Calculated properties

We ran rev-vdW-DF2 on h-BN in P6₃/mmc (-1.6% uniaxial strain along [0001]) (remark: without LO-TO splitting) and found that its highest-frequency Γ mode without LO–TO splitting is 1346 cm^-1. Experiment gives unstrained BN (hexagonal, AA' stacking, P63/mmc) a highest zone-centre phonon of 1366 cm⁻¹ (Raman spectroscopy). When La₂YAl₃O₉ in Cmmm (+1.2% biaxial strain in the (001) plane) is calculated with SevenNet-0 (machine-learned potential), the energy difference ΔE with respect to the unstrained lattice is 3.292 meV per atom and the average in-plane stress (σxx + σyy)/2 (tensile > 0) is 3.993 GPa. When Y₂Ni₂BiSb in R3m (+3% biaxial strain in the (0001) plane) is calculated with PBEsol, the (0001) out-of-plane strain is -2.116 %. When 4H-SiC in P63mc (-0.5% biaxial strain in the (10-10) plane) is calculated with PBEsol, the cell parameter along the c axis is 10.03 angstrom, the theoretical density is 3.243 g/cm³, the mean distance to the closest neighbouring atom is 1.880 angstrom, the shortest bond length from Si to its first coordination sphere is 1.879 angstrom, the longest Si–neighbour distance in the first coordination sphere is 1.888 angstrom and the (101̄0) out-of-plane strain is 0.175 %. In experiments on unstrained SiC (4-layer polytype, P63mc), the density is 3.2 g/cm³ (ceramic, sintered, mixed 4H/6H, powder with 1.69 wt% O). In experiments on unstrained SiC (4H, P63mc), a = 3.073, c = 10.115 Å. When rutile SnO₂ (+2% biaxial strain in the (001) plane) is calculated with SevenNet-l3i5 (machine-learned potential), the lowest zone-center optical phonon frequency (negative if imaginary) is 127.5 cm^-1. We ran GW (G0W0 from PBE) on berndtite (SnS₂) in P3̄m1 (at 6 GPa) and found that its calculated E_gap is 1.46 eV. In experiments on SnS2 (berndtite, P-3m1) at ambient pressure, the band gap is 2.1 eV. When Au in Fm-3m is calculated with PBEsol, the second-order elastic constant C44 is 36.65 GPa, the νH is 0.433, the vL (polycrystal) is 3.294 km/s, the polycrystalline transverse sound velocity is 1.133 km/s and the Debye temperature from elastic constants is 149.2 K. Experiment gives it a C44 of 42 GPa (cubic, single crystal, 296.5 K), a Poisson's ratio of 0.44 (polycrystal, 295 K), a longitudinal speed of sound of 3.2 km/s, a transverse speed of sound of 1200 m/s, or 1.2 km/s (293 K, hard drawn) and a Debye temperature of 164 K (calorimetric, from T-cubed law below 20 K). We ran PBE on Li₃SeS₂ in P4/mmm and found that its mean atomic volume is 15.9 Å3/atom. We ran revPBE on cubic V₃Si (+3% biaxial strain in the (001) plane) and found that its D(E) averaged from about 0.2 eV below to about 0.2 eV above EF is 1.246 states/eV per atom. When GaAlNP in P3m1 is calculated with r²SCAN+rVV10, the bulk modulus K is 117 GPa. We ran PBEsol on ordered AlP₀.₂₅As₀.₂₅Sb₀.₅ in P3m1 and found that its bulk modulus K is 63 GPa. We ran PBE0@PBE on polar orthorhombic HfO₂ in Pca2₁ and found that its calculated lowest direct bandgap is 7.283 eV. In experiments on HfO2 (monoclinic, P21/c), the smallest direct gap is 5.61 eV (powder, 300 K, diffuse reflectance). When WSTe in P-3m1 (-2.25% biaxial strain in the (0001) plane) is calculated with PBE+D3(BJ), the energy difference ΔE with respect to the unstrained lattice is 15.53 meV per atom and the average in-plane stress (σxx + σyy)/2 (tensile > 0) is -5.504 GPa. When ZrOs in Pm3̄m is calculated with rSCAN, the D(E) averaged from about 0.2 eV below to about 0.2 eV above EF is 0.176 states/eV per atom and the avg. Fermi velocity vF is 9.627 10⁵ m/s. We ran PBEsol on CoAg₂Al₃ in P3m1 (-3% uniaxial strain along [1-100]) and found that its D(E) averaged from about 0.2 eV below to about 0.2 eV above EF is 0.501 states/eV per atom, its spin polarization around the Fermi energy is -18.31 % and its maximum local spin moment is 0.518 μB. We ran r²SCAN+rVV10 on ordered WS₀.₇₅Se₁.₂₅ in Cm (Cm order with 45% unlike pairs) (remark: doubtful: it includes the strain energy of another functional's geometry) and found that its energy per atom referenced to the Cm-ordered phase with 50% unlike pairs is 0.808 meV per atom. When ordered Zr₀.₅Ti₀.₅N in R3̄m is calculated with LDA, the ΔEf is -2.36 eV per atom. We ran PBEsol on Sr₃GeS in P3m1 (+3% biaxial strain in the (0001) plane) and found that its mean atomic volume is 36.6 Å3/atom. When LiPdGa2 in Fm-3m (+0.8% biaxial strain in the (001) plane) is calculated with r2SCAN, the D(E) averaged from about 0.2 eV below to about 0.2 eV above EF is 0.213 states/eV per atom, the avg. Fermi velocity vF is 11.12 10⁵ m/s, the energy difference ΔE with respect to the unstrained lattice is 0.349 meV per atom and the average in-plane stress (σxx + σyy)/2 (tensile > 0) is 0.527 GPa. We ran r2SCAN on Sc₂Si₂O₇ in P2₁/m and found that its mean bond length between the Sc site and its 7 nearest neighbours is 2.212 angstrom. We ran PBE on Mn₃Ni₃AsP₂ in P6̄ and found that its D(E) averaged from about 0.2 eV below to about 0.2 eV above EF is 0.649 states/eV per atom, its spin polarization around the Fermi energy is -51.77 % and its maximum local spin moment is 2.385 μB. We ran rev-vdW-DF2 on Mo4S3Te5 in P3m1 and found that its ΔEf is -0.45 eV per atom. When Cs2PtBr6 in Fm-3m (on the lattice of Cs2PtCl6) is calculated with r2SCAN, the lowest zone-center optical phonon frequency (negative if imaginary) is 55.20 cm^-1, the mean clamped-ion dielectric constant is 4.219, the isotropically averaged refractive index n(λ → ∞) is 2.054 and the birefringence n∥ − n⊥ relative to the optic axis is 0.000. As measured, unstrained Cs2PtBr6 (Fm-3m) has a refractive index of 1.972 (powder, at 589 nm, grain immersion in white light). We ran r²SCAN+rVV10 on NiAg3 in Pm-3m (remark: doubtful: it includes the strain energy of another functional's geometry) and found that its ΔEf is 0.23 eV per atom.